Relaxed structures from a DFT study of interstitial Mn in HfO2 (Pca21)

They can include metastable forms and reference structures, such as a clean host or a free molecule. Learned potentials proposed many of the starting structures, and made any amorphous part.

A periodic cell (Hf32MnO64, charge +4, net moment 3 μB), relaxed in HSE06 with forces of up to 0.13 eV/Å left:
97
Lattice="10.4923 0 0 5.2462 -10.0601 0 5.2462 0 -10.1175" pbc="T T T"
Hf 18.533 -6.285 -10.103
Hf 13.325 -6.221 -10.094
Hf 10.671 -3.834 -10.094
Hf 13.301 -1.192 -10.099
O 9.264 -4.919 -8.86
O 14.519 -4.803 -8.866
O 6.734 -0.19 -8.853
O 14.543 -9.865 -8.837
O 19.989 -9.867 -8.813
O 17.183 -5.277 -8.835
O 11.913 -5.206 -8.844
O 11.858 -0.229 -8.839
O 16.296 -7.753 -8.494
O 5.996 -2.947 -8.368
O 8.589 -2.28 -8.418
O 11.101 -7.836 -8.342
O 13.739 -7.156 -8.298
O 11.172 -2.884 -8.288
O 13.852 -2.155 -8.322
O 8.573 -7.468 -8.18
Hf 15.51 -6.114 -7.599
Hf 10.412 -5.992 -7.595
Hf 7.705 -3.906 -7.604
Hf 12.942 -3.811 -7.592
Hf 5.116 -1.381 -7.598
Hf 12.939 -8.877 -7.544
Hf 10.162 -1.244 -7.531
Hf 17.563 -8.848 -7.435
Mn 9.767 -8.696 -7.415
O 11.061 -9.724 -6.563
O 8.632 -9.866 -6.498
O 8.575 -0.139 -6.365
O 16.409 -10.014 -6.261
O 6.45 -5.19 -6.307
O 11.735 -5.179 -6.294
O 9.103 -4.91 -6.318
O 14.329 -4.789 -6.303
O 9.807 -7.396 -6.055
O 14.977 -7.254 -5.922
O 7.058 -2.758 -5.941
O 12.372 -2.768 -5.84
O 9.734 -2.293 -5.752
O 4.546 -2.134 -5.792
O 7.019 -7.786 -5.675
O 12.403 -7.842 -5.714
Hf 13.352 -6.208 -5.054
Hf 5.424 -3.854 -5.052
Hf 8.034 -6.182 -5.048
Hf 10.721 -3.858 -4.998
Hf 13.295 -1.208 -4.998
Hf 8.059 -1.385 -4.871
Hf 10.712 -8.662 -4.691
Hf 15.793 -8.683 -4.749
O 6.72 -0.116 -3.873
O 9.365 -9.958 -3.831
O 6.716 -5.235 -3.776
O 11.979 -5.242 -3.768
O 9.31 -4.883 -3.786
O 14.596 -4.882 -3.759
O 11.987 -0.126 -3.803
O 14.594 -10.008 -3.738
O 8.921 -7.402 -3.542
O 14.117 -7.404 -3.432
O 6.129 -2.801 -3.365
O 11.311 -2.87 -3.272
O 3.432 -2.243 -3.309
O 6.154 -7.821 -3.103
O 11.452 -7.792 -3.073
O 8.707 -2.273 -3.139
Hf 7.837 -8.908 -2.543
Hf 13.089 -8.945 -2.481
Hf 10.381 -6.152 -2.475
Hf 7.745 -3.905 -2.467
Hf 13.028 -3.883 -2.497
Hf 5.149 -1.229 -2.545
Hf 10.431 -1.248 -2.473
Hf 5.127 -6.178 -2.449
O 9.177 -9.907 -1.294
O 9.155 -4.86 -1.26
O 1.343 -0.224 -1.305
O 6.557 -0.248 -1.313
O 14.44 -9.905 -1.214
O 11.791 -5.274 -1.237
O 6.507 -5.212 -1.229
O 3.868 -4.902 -1.234
O 9.764 -7.251 -0.815
O 1.938 -2.863 -0.763
O 4.567 -2.216 -0.803
O 12.479 -7.977 -0.684
O 7.238 -7.912 -0.711
O 4.551 -7.253 -0.726
O 7.187 -2.865 -0.696
O 9.835 -2.177 -0.667
Hf 5.531 -8.941 -0.128
Hf 10.664 -8.942 -0.077
Hf 10.719 -3.884 -0.026
Hf 2.837 -1.181 -0.004

A periodic cell (Hf32MnO64, charge +3, net moment 2 μB), relaxed in HSE06 with forces of up to 0.10 eV/Å left:
97
Lattice="10.4923 0 0 5.2462 -10.0601 0 5.2462 0 -10.1175" pbc="T T T"
Hf 10.673 -8.853 -10.067
Hf 16.323 -8.859 -10.063
Hf 8.05 -1.329 -10.097
Hf 13.393 -1.21 -10.103
Mn 13.793 -8.653 -9.921
O 12.458 -9.76 -9.065
O 14.897 -9.924 -8.985
O 14.526 -4.879 -8.859
O 20.082 -10.02 -8.823
O 11.897 -5.182 -8.846
O 17.161 -5.168 -8.847
O 9.286 -4.795 -8.848
O 12.235 -0.058 -8.829
O 13.794 -7.357 -8.544
O 8.62 -7.217 -8.388
O 11.233 -2.805 -8.356
O 6.05 -2.72 -8.441
O 16.56 -7.814 -8.295
O 8.597 -2.157 -8.315
O 13.861 -2.248 -8.303
O 11.197 -7.835 -8.222
Hf 10.284 -6.182 -7.576
Hf 15.593 -6.188 -7.607
Hf 12.912 -3.853 -7.552
Hf 7.707 -3.845 -7.585
Hf 10.356 -1.187 -7.563
Hf 18.284 -8.796 -7.45
Hf 5.028 -1.309 -7.44
Hf 12.901 -8.695 -7.25
O 14.282 -9.931 -6.357
O 6.405 -0.122 -6.399
O 9.025 -9.939 -6.253
O 6.422 -5.236 -6.328
O 11.678 -5.229 -6.307
O 14.328 -4.861 -6.331
O 9.038 -4.844 -6.307
O 11.66 -0.157 -6.327
O 14.793 -7.345 -6.02
O 7.058 -2.822 -5.852
O 9.656 -7.272 -5.847
O 12.348 -2.866 -5.796
O 9.734 -2.206 -5.815
O 17.552 -7.854 -5.74
O 4.454 -2.226 -5.71
O 12.258 -7.826 -5.581
Hf 15.834 -8.891 -5.093
Hf 8.007 -1.208 -5.073
Hf 10.549 -8.903 -5
Hf 8.014 -6.191 -5.026
Hf 13.261 -6.137 -5.012
Hf 5.397 -3.891 -5.032
Hf 10.61 -3.863 -5.037
Hf 13.204 -1.22 -5.008
O 14.472 -9.87 -3.824
O 6.626 -5.2 -3.79
O 11.846 -5.247 -3.775
O 9.254 -4.868 -3.784
O 14.484 -4.839 -3.799
O 6.594 -0.217 -3.845
O 11.815 -0.199 -3.825
O 9.199 -9.886 -3.742
O 5.912 -7.871 -3.299
O 8.57 -7.224 -3.266
O 13.845 -7.206 -3.3
O 5.94 -2.847 -3.254
O 11.189 -2.848 -3.279
O 8.563 -2.173 -3.302
O 11.145 -7.951 -3.183
O 3.301 -2.17 -3.216
Hf 7.612 -8.907 -2.636
Hf 12.964 -8.912 -2.598
Hf 5.06 -6.2 -2.516
Hf 10.316 -6.243 -2.523
Hf 12.909 -3.868 -2.546
Hf 7.695 -3.821 -2.543
Hf 5.074 -1.184 -2.532
Hf 10.305 -1.153 -2.532
O 14.324 -9.848 -1.254
O 11.688 -5.252 -1.253
O 6.465 -5.178 -1.278
O 3.846 -4.808 -1.279
O 9.112 -4.836 -1.29
O 1.153 -0.15 -1.268
O 6.511 -0.222 -1.283
O 8.924 -9.822 -1.224
O 7.211 -7.781 -0.79
O 12.549 -7.807 -0.835
O 12.396 -2.905 -0.767
O 9.8 -2.208 -0.786
O 4.619 -7.148 -0.708
O 7.191 -2.863 -0.72
O 4.54 -2.144 -0.745
O 9.756 -7.33 -0.634
Hf 13.332 -6.137 -0.006
Hf 7.992 -5.989 -0.046
Hf 10.675 -3.862 -0.018
Hf 5.425 -3.817 -0.008

A periodic cell (Hf32MnO64, charge +2, net moment 1 μB), relaxed in HSE06:
97
Lattice="10.4923 0 0 5.2462 -10.0601 0 5.2462 0 -10.1175" pbc="T T T"
Hf 10.654 -8.862 -10.091
Hf 16.209 -8.883 -10.084
Hf 8.076 -1.282 -10.116
Hf 13.363 -1.201 -10.11
Mn 13.71 -8.646 -9.877
O 12.312 -9.887 -9.02
O 14.817 -9.94 -8.936
O 17.154 -5.179 -8.851
O 9.282 -4.811 -8.854
O 14.526 -4.846 -8.861
O 19.986 -9.973 -8.821
O 11.896 -5.193 -8.849
O 12.141 -0.106 -8.838
O 13.788 -7.279 -8.444
O 8.598 -7.208 -8.362
O 6.019 -2.754 -8.402
O 11.174 -7.849 -8.252
O 16.524 -7.841 -8.305
O 11.222 -2.824 -8.349
O 8.595 -2.17 -8.322
O 13.841 -2.221 -8.301
Hf 10.296 -6.184 -7.58
Hf 15.582 -6.195 -7.608
Hf 12.919 -3.856 -7.563
Hf 7.705 -3.847 -7.588
Hf 10.357 -1.189 -7.563
Hf 18.26 -8.833 -7.502
Hf 5.023 -1.278 -7.471
Hf 12.888 -8.775 -7.363
O 6.406 -0.152 -6.369
O 9.037 -9.916 -6.27
O 14.295 -9.901 -6.338
O 6.435 -5.231 -6.334
O 11.686 -5.222 -6.313
O 9.051 -4.838 -6.313
O 14.326 -4.85 -6.336
O 11.674 -0.167 -6.326
O 14.922 -7.26 -5.904
O 7.115 -7.876 -5.753
O 9.71 -7.236 -5.818
O 12.361 -2.859 -5.796
O 7.093 -2.833 -5.831
O 9.748 -2.194 -5.802
O 4.475 -2.214 -5.738
O 12.314 -7.848 -5.647
Hf 15.862 -8.881 -5.085
Hf 8.019 -1.196 -5.065
Hf 10.584 -8.89 -5.014
Hf 8.022 -6.195 -5.04
Hf 13.275 -6.161 -5.031
Hf 5.407 -3.888 -5.045
Hf 10.627 -3.864 -5.044
Hf 13.225 -1.204 -5.025
O 9.224 -9.879 -3.761
O 14.494 -9.867 -3.811
O 6.637 -5.203 -3.797
O 11.864 -5.24 -3.782
O 9.264 -4.861 -3.788
O 14.501 -4.839 -3.8
O 6.617 -0.202 -3.831
O 11.847 -0.195 -3.819
O 5.929 -7.875 -3.29
O 8.574 -7.213 -3.263
O 13.836 -7.201 -3.282
O 5.947 -2.843 -3.264
O 11.193 -2.849 -3.273
O 8.569 -2.167 -3.285
O 11.163 -7.93 -3.204
O 3.31 -2.17 -3.231
Hf 7.643 -8.899 -2.614
Hf 12.965 -8.902 -2.579
Hf 5.067 -6.203 -2.521
Hf 10.314 -6.233 -2.522
Hf 12.922 -3.867 -2.545
Hf 7.695 -3.828 -2.545
Hf 5.077 -1.178 -2.537
Hf 10.319 -1.156 -2.534
O 14.332 -9.845 -1.251
O 6.465 -5.18 -1.28
O 11.692 -5.244 -1.257
O 3.84 -4.819 -1.278
O 9.112 -4.825 -1.29
O 1.177 -0.152 -1.283
O 6.512 -0.226 -1.284
O 8.991 -9.832 -1.236
O 7.149 -7.772 -0.799
O 12.498 -7.83 -0.806
O 1.913 -2.887 -0.76
O 4.56 -2.164 -0.757
O 9.806 -2.186 -0.765
O 4.581 -7.161 -0.718
O 7.194 -2.869 -0.719
O 9.722 -7.297 -0.645
Hf 13.314 -6.157 -0.005
Hf 8.014 -6.022 -0.037
Hf 10.679 -3.853 -0.017
Hf 5.423 -3.834 -0.007

A periodic cell (Hf32MnO64, charge +1, net moment 2 μB), relaxed in HSE06:
97
Lattice="10.4923 0 0 5.2462 -10.0601 0 5.2462 0 -10.1175" pbc="T T T"
Hf 10.639 -8.87 -10.098
Hf 16.111 -8.874 -10.087
Hf 8.035 -1.246 -10.081
Mn 13.664 -8.593 -9.899
O 14.609 -9.916 -8.853
O 11.897 -5.196 -8.859
O 17.145 -5.219 -8.865
O 9.283 -4.832 -8.862
O 14.517 -4.835 -8.866
O 19.802 -9.871 -8.841
O 6.674 -0.216 -8.82
O 11.985 -0.175 -8.835
O 13.771 -7.271 -8.422
O 11.176 -7.9 -8.29
O 16.488 -7.877 -8.3
O 8.582 -7.195 -8.33
O 5.967 -2.865 -8.317
O 11.212 -2.84 -8.323
O 8.593 -2.201 -8.311
O 13.841 -2.177 -8.309
Hf 10.317 -6.202 -7.589
Hf 15.568 -6.203 -7.612
Hf 7.699 -3.873 -7.583
Hf 12.939 -3.838 -7.576
Hf 5.083 -1.188 -7.583
Hf 10.343 -1.183 -7.565
Hf 12.888 -8.91 -7.466
Hf 18.238 -8.876 -7.55
O 9.085 -9.887 -6.301
O 14.318 -9.899 -6.305
O 6.444 -5.24 -6.343
O 11.704 -5.218 -6.33
O 14.33 -4.853 -6.347
O 9.079 -4.849 -6.329
O 6.436 -0.193 -6.288
O 11.705 -0.186 -6.326
O 14.99 -7.233 -5.862
O 7.162 -7.897 -5.761
O 9.768 -7.212 -5.8
O 7.163 -2.874 -5.78
O 12.403 -2.862 -5.784
O 4.531 -2.186 -5.785
O 9.784 -2.181 -5.782
O 12.372 -7.872 -5.739
Hf 15.893 -8.887 -5.084
Hf 8.039 -6.202 -5.059
Hf 13.287 -6.188 -5.06
Hf 5.413 -3.864 -5.073
Hf 10.653 -3.864 -5.054
Hf 13.285 -1.192 -5.053
Hf 10.636 -8.88 -5.024
Hf 8.037 -1.195 -5.036
O 9.262 -9.87 -3.766
O 14.527 -9.865 -3.793
O 6.649 -5.207 -3.807
O 11.897 -5.223 -3.803
O 9.271 -4.84 -3.803
O 14.523 -4.837 -3.809
O 6.651 -0.186 -3.791
O 11.886 -0.199 -3.811
O 5.942 -7.873 -3.305
O 8.591 -7.202 -3.276
O 13.841 -7.196 -3.28
O 11.198 -2.855 -3.256
O 5.953 -2.83 -3.272
O 11.202 -7.893 -3.235
O 3.332 -2.167 -3.248
O 8.585 -2.151 -3.24
Hf 7.661 -8.878 -2.613
Hf 12.972 -8.889 -2.557
Hf 12.939 -3.861 -2.55
Hf 7.692 -3.828 -2.559
Hf 5.081 -6.197 -2.534
Hf 10.327 -6.207 -2.529
Hf 5.081 -1.175 -2.524
Hf 10.339 -1.158 -2.52
O 14.337 -9.852 -1.258
O 6.459 -5.159 -1.289
O 11.717 -5.215 -1.274
O 3.848 -4.817 -1.28
O 9.111 -4.769 -1.297
O 6.494 -0.206 -1.274
O 1.207 -0.128 -1.261
O 9.012 -9.815 -1.217
O 7.098 -7.726 -0.857
O 12.466 -7.85 -0.771
O 4.554 -7.179 -0.73
O 9.788 -7.171 -0.71
O 1.915 -2.866 -0.745
O 7.178 -2.854 -0.723
O 4.545 -2.148 -0.735
O 9.822 -2.142 -0.708
Hf 8.03 -6.022 -0.05
Hf 13.309 -6.168 -0.008
Hf 5.414 -3.829 -0.001
Hf 10.679 -3.847 -0.009
Hf 8.073 -1.183 0

A periodic cell (Hf32MnO64, net moment 1 μB), relaxed in HSE06:
97
Lattice="10.4923 0 0 5.2462 -10.0601 0 5.2462 0 -10.1175" pbc="T T T"
Hf 16.107 -8.883 -10.094
Hf 18.574 -6.186 -10.108
Hf 10.641 -3.801 -10.107
Hf 15.947 -3.835 -10.104
Hf 8.007 -1.121 -10.056
Hf 10.78 -8.891 -10.041
Mn 13.685 -8.52 -9.947
O 14.573 -9.885 -8.85
O 17.146 -5.244 -8.856
O 14.505 -4.828 -8.857
O 19.762 -9.855 -8.842
O 11.883 -5.201 -8.846
O 9.277 -4.825 -8.847
O 11.949 -0.197 -8.836
O 6.517 -0.423 -8.739
O 13.766 -7.255 -8.423
O 16.48 -7.891 -8.293
O 8.568 -7.18 -8.291
O 11.191 -2.856 -8.292
O 8.573 -2.186 -8.281
O 13.808 -2.183 -8.301
O 11.152 -7.921 -8.24
O 5.908 -2.952 -8.236
Hf 12.858 -8.978 -7.569
Hf 18.238 -8.891 -7.561
Hf 10.31 -6.197 -7.572
Hf 15.562 -6.208 -7.61
Hf 7.687 -3.866 -7.575
Hf 12.929 -3.851 -7.562
Hf 5.029 -1.217 -7.553
Hf 10.323 -1.184 -7.564
O 9.079 -9.897 -6.294
O 14.317 -9.898 -6.323
O 6.446 -5.256 -6.326
O 11.7 -5.221 -6.313
O 14.322 -4.863 -6.333
O 9.079 -4.849 -6.319
O 6.433 -0.214 -6.266
O 11.706 -0.196 -6.33
O 7.175 -7.91 -5.756
O 12.396 -7.885 -5.761
O 9.778 -7.207 -5.781
O 15.009 -7.223 -5.847
O 12.404 -2.866 -5.77
O 9.791 -2.177 -5.765
O 7.17 -2.889 -5.747
O 4.52 -2.206 -5.732
Hf 15.892 -8.891 -5.098
Hf 8.041 -6.207 -5.055
Hf 5.415 -3.885 -5.051
Hf 10.67 -8.876 -5.031
Hf 13.287 -6.214 -5.048
Hf 10.657 -3.863 -5.039
Hf 8.031 -1.184 -5.046
Hf 13.283 -1.194 -5.038
O 9.272 -9.872 -3.777
O 14.531 -9.867 -3.805
O 6.665 -5.211 -3.785
O 11.911 -5.216 -3.787
O 9.278 -4.839 -3.793
O 14.538 -4.85 -3.783
O 6.661 -0.184 -3.777
O 11.883 -0.197 -3.816
O 5.949 -7.874 -3.32
O 8.611 -7.202 -3.277
O 13.852 -7.202 -3.258
O 11.222 -7.886 -3.235
O 11.198 -2.857 -3.242
O 5.946 -2.833 -3.248
O 3.324 -2.157 -3.222
O 8.582 -2.147 -3.234
Hf 7.673 -8.873 -2.629
Hf 12.993 -8.899 -2.544
Hf 5.094 -6.216 -2.497
Hf 10.341 -6.202 -2.525
Hf 7.692 -3.817 -2.543
Hf 12.941 -3.848 -2.509
Hf 5.077 -1.168 -2.511
Hf 10.337 -1.154 -2.516
O 14.364 -9.867 -1.274
O 11.726 -5.215 -1.259
O 6.453 -5.132 -1.271
O 3.851 -4.82 -1.258
O 9.119 -4.761 -1.291
O 1.246 -0.156 -1.284
O 6.517 -0.21 -1.272
O 9.068 -9.762 -1.24
O 7.113 -7.684 -0.915
O 12.476 -7.863 -0.756
O 4.576 -7.192 -0.69
O 9.808 -7.158 -0.703
O 1.911 -2.843 -0.71
O 7.173 -2.844 -0.703
O 4.533 -2.115 -0.712
O 9.818 -2.148 -0.698
Hf 8.03 -5.998 -0.036
Hf 8.087 -1.16 -0.001

A periodic cell (Hf32MnO64, charge -1), relaxed in HSE06:
97
Lattice="10.4923 0 0 5.2462 -10.0601 0 5.2462 0 -10.1175" pbc="T T T"
Hf 16.081 -8.884 -10.084
Hf 18.573 -6.199 -10.105
Hf 10.633 -3.797 -10.103
Hf 15.936 -3.841 -10.105
Hf 7.998 -1.082 -10.07
Hf 10.867 -8.885 -10.027
Mn 13.7 -8.491 -9.981
O 14.579 -9.879 -8.865
O 19.767 -9.85 -8.853
O 17.142 -5.246 -8.852
O 11.866 -5.209 -8.83
O 9.267 -4.816 -8.841
O 14.5 -4.817 -8.849
O 11.947 -0.207 -8.833
O 6.507 -0.439 -8.737
O 13.81 -7.227 -8.382
O 16.487 -7.891 -8.288
O 8.566 -7.172 -8.282
O 11.191 -2.859 -8.285
O 8.572 -2.177 -8.279
O 13.805 -2.18 -8.298
O 11.146 -7.907 -8.212
O 5.902 -2.955 -8.236
Hf 12.868 -8.954 -7.612
Hf 18.242 -8.894 -7.576
Hf 10.304 -6.184 -7.564
Hf 15.559 -6.203 -7.606
Hf 7.682 -3.857 -7.578
Hf 12.931 -3.854 -7.564
Hf 5.025 -1.213 -7.555
Hf 10.322 -1.179 -7.573
O 9.084 -9.893 -6.305
O 14.326 -9.891 -6.342
O 6.451 -5.248 -6.312
O 11.7 -5.217 -6.303
O 14.323 -4.858 -6.321
O 9.076 -4.841 -6.312
O 6.441 -0.209 -6.273
O 11.716 -0.199 -6.335
O 7.183 -7.91 -5.769
O 12.407 -7.878 -5.752
O 9.782 -7.198 -5.774
O 15.021 -7.213 -5.829
O 7.169 -2.88 -5.751
O 12.408 -2.866 -5.768
O 9.795 -2.172 -5.764
O 4.524 -2.206 -5.731
Hf 15.9 -8.891 -5.106
Hf 8.032 -1.172 -5.061
Hf 10.681 -8.872 -5.039
Hf 8.041 -6.21 -5.05
Hf 13.294 -6.215 -5.035
Hf 5.42 -3.883 -5.035
Hf 10.66 -3.858 -5.034
Hf 13.288 -1.189 -5.04
O 9.283 -9.88 -3.803
O 14.529 -9.866 -3.821
O 6.68 -5.212 -3.77
O 11.916 -5.215 -3.779
O 14.553 -4.859 -3.769
O 9.285 -4.844 -3.788
O 6.664 -0.184 -3.78
O 11.883 -0.201 -3.821
O 5.942 -7.876 -3.346
O 8.615 -7.216 -3.287
O 11.219 -7.887 -3.236
O 13.85 -7.201 -3.242
O 11.194 -2.861 -3.241
O 5.947 -2.834 -3.242
O 3.323 -2.167 -3.233
O 8.574 -2.155 -3.247
Hf 7.673 -8.882 -2.603
Hf 12.99 -8.901 -2.537
Hf 5.11 -6.235 -2.476
Hf 10.328 -6.209 -2.519
Hf 7.693 -3.821 -2.519
Hf 12.94 -3.846 -2.496
Hf 5.069 -1.159 -2.511
Hf 10.324 -1.154 -2.528
O 14.355 -9.883 -1.294
O 9.075 -9.801 -1.284
O 11.714 -5.223 -1.254
O 6.429 -5.111 -1.26
O 9.105 -4.794 -1.28
O 1.229 -0.183 -1.305
O 6.514 -0.213 -1.271
O 3.837 -4.828 -1.25
O 7.092 -7.652 -0.997
O 12.474 -7.866 -0.755
O 4.581 -7.192 -0.672
O 9.798 -7.19 -0.704
O 1.899 -2.843 -0.711
O 7.17 -2.835 -0.694
O 9.802 -2.164 -0.712
O 4.526 -2.123 -0.716
Hf 8.007 -6.054 -0.004
Hf 8.089 -1.146 -0.006

A periodic cell (Hf32MnO64, charge -2, net moment 1 μB), relaxed in HSE06:
97
Lattice="10.4923 0 0 5.2462 -10.0601 0 5.2462 0 -10.1175" pbc="T T T"
Hf 16.043 -8.897 -10.111
Mn 13.588 -8.5 -10.053
Hf 18.565 -6.208 -10.103
Hf 13.244 -6.086 -10.066
Hf 15.927 -3.852 -10.114
Hf 10.628 -3.8 -10.097
Hf 7.998 -1.088 -10.104
Hf 10.932 -8.866 -10.008
O 14.533 -9.853 -8.887
O 19.766 -9.852 -8.873
O 11.921 -0.214 -8.852
O 11.843 -5.22 -8.807
O 17.137 -5.241 -8.849
O 9.253 -4.81 -8.835
O 14.499 -4.79 -8.84
O 6.527 -0.418 -8.75
O 16.468 -7.901 -8.298
O 8.547 -7.158 -8.267
O 5.907 -2.939 -8.252
O 11.192 -2.86 -8.275
O 8.575 -2.172 -8.291
O 13.803 -2.168 -8.286
O 13.832 -7.126 -8.211
O 11.09 -7.925 -8.123
Hf 12.877 -8.891 -7.612
Hf 18.233 -8.898 -7.605
Hf 15.568 -6.197 -7.587
Hf 12.937 -3.855 -7.559
Hf 7.677 -3.849 -7.583
Hf 5.036 -1.196 -7.569
Hf 10.309 -1.165 -7.595
Hf 10.292 -6.173 -7.547
O 14.342 -9.879 -6.36
O 11.73 -0.207 -6.355
O 9.091 -9.878 -6.328
O 6.465 -5.23 -6.295
O 11.707 -5.215 -6.292
O 9.074 -4.83 -6.305
O 14.339 -4.829 -6.299
O 6.451 -0.195 -6.282
O 7.192 -7.909 -5.797
O 15.057 -7.19 -5.778
O 7.17 -2.865 -5.764
O 12.417 -2.868 -5.759
O 9.803 -2.165 -5.775
O 12.425 -7.876 -5.704
O 9.791 -7.176 -5.744
O 4.543 -2.192 -5.737
Hf 15.918 -8.895 -5.115
Hf 8.036 -1.16 -5.08
Hf 13.299 -1.18 -5.056
Hf 10.683 -8.866 -5.048
Hf 8.039 -6.217 -5.041
Hf 13.32 -6.208 -5.022
Hf 5.426 -3.875 -5.022
Hf 10.666 -3.855 -5.03
O 9.292 -9.894 -3.836
O 14.523 -9.865 -3.843
O 6.695 -5.223 -3.753
O 11.925 -5.219 -3.774
O 14.575 -4.87 -3.751
O 9.292 -4.85 -3.786
O 6.665 -0.192 -3.791
O 11.882 -0.219 -3.835
O 5.939 -7.892 -3.371
O 8.618 -7.235 -3.293
O 3.329 -2.183 -3.25
O 8.567 -2.169 -3.271
O 11.209 -7.902 -3.22
O 13.85 -7.197 -3.21
O 5.958 -2.853 -3.239
O 11.191 -2.874 -3.237
Hf 7.678 -8.902 -2.575
Hf 12.985 -8.905 -2.541
Hf 5.135 -6.264 -2.45
Hf 10.315 -6.216 -2.514
Hf 12.95 -3.856 -2.495
Hf 7.699 -3.831 -2.5
Hf 5.078 -1.161 -2.531
Hf 10.31 -1.158 -2.55
O 9.156 -9.857 -1.335
O 14.335 -9.907 -1.327
O 11.711 -5.237 -1.253
O 9.106 -4.814 -1.277
O 1.205 -0.231 -1.329
O 6.52 -0.221 -1.28
O 6.416 -5.094 -1.246
O 3.829 -4.84 -1.241
O 7.047 -7.605 -1.086
O 12.466 -7.88 -0.745
O 9.786 -7.191 -0.701
O 1.896 -2.859 -0.717
O 7.17 -2.833 -0.684
O 9.79 -2.181 -0.726
O 4.525 -2.146 -0.727
O 4.58 -7.191 -0.64
Hf 8.091 -1.141 -0.016

A periodic cell (Hf32MnO64, charge -3), relaxed in HSE06 with forces of up to 0.13 eV/Å left:
97
Lattice="10.4923 0 0 5.2462 -10.0601 0 5.2462 0 -10.1175" pbc="T T T"
Hf 16.027 -8.879 -10.101
Hf 18.564 -6.207 -10.1
Hf 10.632 -3.809 -10.097
Hf 10.987 -8.865 -10.034
Hf 13.264 -6.216 -9.923
O 19.759 -9.853 -8.891
O 14.51 -9.834 -8.947
O 11.909 -0.206 -8.86
O 11.82 -5.222 -8.794
O 17.141 -5.234 -8.838
O 9.247 -4.803 -8.828
O 14.521 -4.787 -8.816
O 6.526 -0.404 -8.774
O 16.418 -7.89 -8.281
O 8.534 -7.149 -8.252
O 5.917 -2.926 -8.267
O 11.201 -2.856 -8.267
O 8.579 -2.159 -8.286
O 13.807 -2.166 -8.279
O 11.082 -7.936 -8.097
O 13.746 -6.907 -7.881
Hf 12.937 -8.785 -7.696
Hf 18.236 -8.9 -7.616
Hf 12.948 -3.867 -7.559
Hf 7.681 -3.835 -7.584
Hf 5.053 -1.176 -7.583
Hf 10.308 -1.155 -7.62
Hf 10.293 -6.169 -7.542
Hf 15.594 -6.153 -7.52
O 14.362 -9.847 -6.41
O 11.749 -0.209 -6.379
O 9.102 -9.861 -6.348
O 6.49 -5.202 -6.27
O 11.716 -5.209 -6.286
O 9.083 -4.821 -6.301
O 14.375 -4.757 -6.251
O 6.479 -0.171 -6.314
O 7.205 -7.906 -5.811
O 12.425 -2.867 -5.76
O 7.173 -2.847 -5.775
O 9.815 -2.145 -5.785
O 12.451 -7.891 -5.654
O 9.81 -7.166 -5.736
O 15.118 -7.149 -5.698
O 4.572 -2.16 -5.728
Hf 10.7 -8.87 -5.067
Hf 15.929 -8.906 -5.13
Hf 13.309 -1.175 -5.07
Hf 8.034 -1.135 -5.118
Hf 8.053 -6.219 -5.033
Hf 13.348 -6.208 -5.03
Hf 5.436 -3.852 -4.988
Hf 10.672 -3.849 -5.034
O 9.294 -9.904 -3.859
O 14.506 -9.865 -3.876
O 11.862 -0.251 -3.865
O 11.936 -5.229 -3.777
O 9.306 -4.857 -3.784
O 6.66 -0.206 -3.802
O 6.718 -5.228 -3.738
O 14.596 -4.882 -3.726
O 5.922 -7.92 -3.39
O 8.62 -7.248 -3.306
O 3.33 -2.204 -3.272
O 8.55 -2.192 -3.302
O 11.191 -7.92 -3.203
O 13.845 -7.195 -3.185
O 5.963 -2.862 -3.215
O 11.188 -2.895 -3.24
Hf 7.656 -8.913 -2.576
Hf 10.282 -1.179 -2.586
Hf 12.969 -8.903 -2.55
Hf 10.301 -6.22 -2.514
Hf 7.713 -3.856 -2.46
Hf 12.957 -3.873 -2.496
Hf 5.072 -1.167 -2.537
Hf 5.164 -6.293 -2.421
O 9.134 -9.905 -1.368
O 14.301 -9.934 -1.361
O 1.148 -0.281 -1.363
O 9.108 -4.859 -1.257
O 6.496 -0.212 -1.277
O 6.997 -7.558 -1.158
O 11.709 -5.268 -1.248
O 6.4 -5.081 -1.238
O 3.821 -4.852 -1.231
O 12.467 -7.889 -0.724
O 9.767 -7.226 -0.697
O 12.373 -2.886 -0.732
O 7.166 -2.827 -0.674
O 4.517 -2.169 -0.735
O 9.764 -2.209 -0.747
O 4.572 -7.195 -0.618
Mn 8.309 -8.591 -0.142
Hf 10.665 -3.872 -0.009
Hf 2.725 -1.102 -0.002
Hf 8.09 -1.139 -0.022
